First-principles data

Formula, Space group, Case, Theory, Remark, Result, expt.
Zn2SnGeO6, R3, -, rigid-ion Morse (force field), -, volume 10.2 Å³ per atom, -
Pb3S2Se, P-3m1, -0.75% uniaxial strain along [0001], PBEsol, -, lowest optical phonon at the zone centre (negative if imaginary) 46.59 cm⁻¹, -
SnGe2Te3, P1, P1 order with 56% unlike pairs, PET-OMat-S (machine-learned potential), -, volume 30.2 Å³ per atom, -
BiIn3O6, R3, +2% biaxial strain in the (11-20) plane, RPBE, -, calculated band gap 1.87 eV, -
Li5PS4Cl2, Amm2, -, r2SCAN, -, volume 18.4 Å³ per atom, -
Hf3Ti4N7, Immm, -, PBE, -, density of states within about 0.4 eV of the Fermi level 0.390 states/eV per atom, -
OsFeNi6, C2/m, -3% biaxial strain in the (001) plane, PBE, -, longest distance from Os to its first shell of neighbours 2.587 Å; strain normal to the (001) plane 3.038 %, -
NaSr2LaTi4O12, P-42m, +0.8% biaxial strain in the (001) plane, PBE, -, "energy relative to the unstrained cell 1.291 meV/atom; mean in-plane stress, positive in tension 2.369 GPa", -
InBSb2, R3m, at 3 GPa, r2SCAN, -, lattice constant a 4.059 Å; lattice constant c 21.02 Å; density 6.129 g/cm³; mean distance to the nearest neighbour 2.410 Å; shortest distance from In to its first shell of neighbours 2.693 Å; longest distance from In to its first shell of neighbours 2.766 Å, -
CdSnS2, P-6m2, -, r²SCAN+rVV10, -, lattice constant a 4.092 Å; lattice constant c 17.03 Å; density 3.971 g/cm³; mean distance to the nearest neighbour 2.540 Å, -
CaCu5-type LaCo5, P6/mmm, "+2% biaxial strain in the (0001) plane, other dimensions held", LDA, -, density of states within about 0.2 eV of the Fermi level 1.829 states/eV per atom; spin polarisation near the Fermi level -79.29 %; largest spin moment on one atom 1.509 μB, "unstrained LaCo5 (P6/mmm): ordered moment 1.76 μB (for Co, 293 K, time-of-flight neutron powder diffraction)"
SnZn3S2Se2, -, 2D sheet, PBE, doubtful, electron affinity 4.20 eV, -
HfZr3, P63/mmc, +0.8% biaxial strain in the (0001) plane, PBEsol, -, strain normal to the (0001) plane -0.618 %, -
CuPt-ordered Ga2PAs, R3m, -0.75% biaxial strain in the (11-20) plane, PBEsol, -, calculated band gap 0.97 eV, "unstrained Ga2PAs (alloy, F-43m): band gap 2.0 eV (300 K)"
w-BN, P63mc, -0.75% biaxial strain in the (0001) plane, PBE, -, lowest optical phonon at the zone centre (negative if imaginary) 473.6 cm⁻¹, -
Co2SeS, P-6m2, -, PET-OMat-S (machine-learned potential), -, elastic constant C44 20.88 GPa; Poisson's ratio (Hill average) 0.360; longitudinal speed of sound in a polycrystal 4.731 km/s; transverse speed of sound in a polycrystal 2.215 km/s; elastic Debye temperature 310.3 K, -